Simulation summary

crystal & space group & system & method & remark & result & experiment \\
\hline
MnAu9Ag2 & P4/mmm & neutral O interstitial, 24-atom cell & HSE06 & not the ground state & M_tot per cell 9.444 μB; maximum local spin moment 4.439 μB & - \\
MgB2 (magnesium diboride) & - & film, in (10-11) orientation,, approx. thickness 11 Å, Sc instead of the outermost Mg & PBEsol & - & work function Φ 3.76 eV & - \\
TaCo4Ga3 & I4/mmm & (100) surface, 6.1 Å film & HISS & doubtful & work function Φ 4.40 eV & - \\
Ti2VGe2 (100) & P4/mbm, #127 & t_film = 9.8 Å & r2SCAN & - & E_surf 2.18 J/m² & - \\
CaMnRuGe2 & I-4m2, #119 & - & PET-OMat-S (machine-learned potential) & - & atomic volume 18.1 Å³ per atom & - \\
KCr3O8 & P-1, #2 & neutral V_Cr (6-fold site), cell size N_atoms = 36 & PBEsol+DMFT & - & largest screened d-shell local moment in the paramagnetic phase 1.474 μB; largest instantaneous d-shell magnetic moment 2.071 μB & - \\
ZrNiSi (100) & Imm2, #44 & t_film = 5.9 Å & PET-OMat-S (machine-learned potential) & - & E_surf 2.17 J/m² & - \\
BaZnInGa2 & Imm2, #44 & - & LDA & - & average DOS within approximately ±0.2 eV of the Fermi level 0.383 states/eV per atom & - \\
Y8FeGa2 & C2/m, #12 & - & r2SCAN & - & heat of formation -0.19 eV atom⁻¹ & - \\
Hf2TaMoSi2 & Pmn21 & (100) surface, 3.5 Å film & r2SCAN+SOC & - & calculated bandgap energy 0.00 eV & - \\
Zr4Co & Ibam & (110) surface, 10.9 Å film & HSE12s & - & calculated bandgap energy 0.00 eV & - \\
La2NiGa6 (110) & Fm-3m, #225 & t_film = 6.2 Å & LDA & - & work function Φ 4.04 eV & - \\
Sr2ZrMnO6 & Fm-3m, #225 & - & vdW-DF-C09 & not the ground state & calculated widest band gap in the vicinity of the Fermi level 1.135 eV; calculated E_gap (HOMO-LUMO) 1.135 eV & - \\
CoPdNi2 (110) & P4/mmm, #123 & t_film = 7.3 Å & r2SCAN & - & mean nearest-neighbour (NN) spacing 2.426 Å; slab thickness d between the centres of the outermost atoms 5.842 Å; minimum atomic pair distance r_min 2.365 Å & - \\
In7As5Sb2 & Immm & neutral In vacancy (site 3 of 4), 28-atom cell, from the pure elements & PBEsol & - & formation energy E_f 1.59 eV & - \\
SnGe4Se4Te (11-20) & R3m, #160 & t_film = 8.0 Å & r2SCAN & - & ionization energy 5.06 eV & - \\
MoMnAs (110) & F-43m, #216 & t_film = 11.9 Å & LDA & - & work function Φ 4.53 eV & - \\
TaV2N & C2/m, #12 & - & rev-vdW-DF2 & doubtful: it includes the strain energy of another functional's geometry & heat of formation -0.82 eV atom⁻¹ & - \\
In2STe2 & Fdd2, #43 & neutral S_i, cell size N_atoms = 30 & HSEsol & - & calculated widest band gap in the vicinity of the Fermi level 1.811 eV; calculated E_gap (HOMO-LUMO) 1.811 eV & - \\
SrSi2 (strontium disilicide) & R-3m, #166 & neutral H_i, 24-atom supercell, Si-rich conditions & rev-vdW-DF2 & doubtful: it includes the strain energy of another functional's geometry & formation energy E_f 0.23 eV & - \\
LaPo (lanthanum polonide) & Fm-3m, #225 & - & LAK & - & average DOS within approximately ±0.4 eV of the Fermi level 0.684 states/eV per atom & - \\
Ga6AlN7 & I-4m2, #119 & C_N (site 2 of 4), with 14.3% carbon & PBEsol & - & calculated E_gap (HOMO-LUMO) 0.000 eV & - \\
Ba2CaWO6 (barium calcium tungsten oxide) & Fm-3m, #225 & (110)-oriented surface, t_film = 8.9 Å & HISS+SOC & - & calculated bandgap energy 4.37 eV & bulk Ba2CaWO6 (I4/m): optical gap = 3.6 eV (at room temperature, from the onset of optical absorption) \\
monoclinic zirconium(IV) oxide (110) & - & t_film = 3.6 Å & HISS & - & ionization energy 8.12 eV & - \\